Calculated properties

According to DFT-PBEsol, In5GaAlN7 (R3m) (-1.5% uniaxial strain along [0001]) has an energy relative to the unstrained cell of 2.981 meV/atom and a uniaxial stress, positive in tension of -5.331 GPa.
At the DFT-r2SCAN level, Sr3Ca5Ni2S12 (R32, No. 155) ((11-20)-plane biaxial strain: -0.8%) shows a theoretical smallest direct gap of 0.501 eV.
According to DFT-r2SCAN, AgCd2GaTe4 (Pm) has a mean distance from the Te site to its 4 nearest neighbours of 2.791 Å.
Experiment gives unstrained SrTa2O6 (orthorhombic, Pnma) a band gap of 4.4 eV. At the PBE0 level, SrTa2O6 (C2/m, No. 12) (+1.5% equibiaxial strain in (100), other strain components zero) shows a theoretical band gap of 6.44 eV.
Measurements on CdO (Fm-3m) find a volume of 12.95 Å³/atom (diffraction). According to DFT-PBEsol, monteponite (CdO) has a volume of 12.9 Å³ per atom.
According to PET-OMat-S (machine-learned potential), VCu3 (Pm-3m, No. 221) has a longitudinal speed of sound in a polycrystal of 4.190 km/s, a transverse speed of sound in a polycrystal of 1.486 km/s and an elastic Debye temperature of 214.0 K.
According to PET-MAD-S 1.6 (machine-learned potential), Ag2CuAlTe4 (I-4, No. 82) (remark: without LO-TO splitting) has a top optical phonon of 294 cm⁻¹.
According to AM05, rock-salt TaC (Fm-3m) (-1.2% biaxial strain in the (111) plane) has a density of states within about 0.2 eV of the Fermi level of 0.304 states/eV per atom and a mean Fermi velocity of 9.754 10⁵ m/s.
At the PET-OMat-S (machine-learned potential) level, Mg2Mn2S3Se (R-3m, No. 166) (remark: not the ground state) shows an energy of formation of -0.92 eV per atom.
At the SCAN+rVV10 level, Co3GaAl2In (C2/m, No. 12) shows a net moment of 0.17 μB per atom.
According to DFT-HSE06, Y2BiC2 (I4/mmm, No. 139) has a volume of 20.5 Å³ per atom.
According to WC, AgPS (Pnma, No. 62) (+4.5% shear deformation between [010] and [100]) has an energy relative to the unstrained cell of -0.129 meV/atom and a shear stress of 0.038 GPa.
According to mBEEF, Mn2Co2Al7 (C2/m, No. 12) has a net moment of 0.59 μB per atom.
According to DFT-PBEsol, MgIn2 (I4/mmm, No. 139) has an elastic constant C13 of 36.78 GPa, an elastic constant C33 of 64.94 GPa, an elastic constant C44 of 6.43 GPa, a Poisson's ratio (Hill average) of 0.409, a longitudinal speed of sound in a polycrystal of 3.067 km/s and a transverse speed of sound in a polycrystal of 1.204 km/s.
At the r²SCAN+D3(BJ) level, NbW2S3Te3 (Cm) (-1.2% biaxial strain in the (100) plane) shows a lattice constant a of 13.61 Å, a lattice constant b of 3.375 Å, a lattice constant c of 10.33 Å, a density of 7.770 g/cm³, a mean distance to the nearest neighbour of 2.503 Å and a shortest distance from S to its first shell of neighbours of 2.379 Å.
At the DFT-HSE06 level, post-aragonite CaCO3 (pressurized to 2 GPa) shows a theoretical band gap of 6.30 eV.
At the PET-MAD-S 1.6 (machine-learned potential) level, Ta6FeAlGa (P-6, No. 174) shows a volume of 16.5 Å³ per atom.
According to DFT-r2SCAN, AuRhS2 (P2/c, No. 13) (remark: without LO-TO splitting) has a top optical phonon of 409 cm⁻¹.
According to AM05, CoAg2CuSn4 (P3m1) (remark: doubtful: it includes the strain energy of another functional's geometry) has an energy of formation of -0.02 eV per atom.
At the SOGGA level, Pb5TeSe4 (C2/m, No. 12) (pressurized to 3 GPa) shows a volume of 27.5 Å³ per atom.
At the PET-MAD-S 1.6 (machine-learned potential) level, Sc5GeTe4 (I4/m) shows a shear modulus (Hill average) of 34.59 GPa, a Young's modulus (Hill average) of 87.71 GPa, an elastic constant C11 of 120.0 GPa, an elastic constant C12 of 37.65 GPa, an elastic constant C13 of 24.57 GPa and an elastic constant C33 of 154.9 GPa.
At the DFT-r2SCAN level, WFe2Ni (P4/mmm, No. 123) shows a net moment of 0.51 μB per atom.
According to DFT-r2SCAN, HfWN (P4/nmm, No. 129) has a theoretical band gap of 0.00 eV.
According to DFT-PBEsol, Ir2Pt5Ge3Si5 (R3m, No. 160) has a density of 11.32 g/cm³, a mean distance to the nearest neighbour of 2.459 Å, a lattice constant a of 3.644 Å, a lattice constant c of 65.74 Å and a mean distance from the Ir site to its first shell of neighbours of 2.502 Å.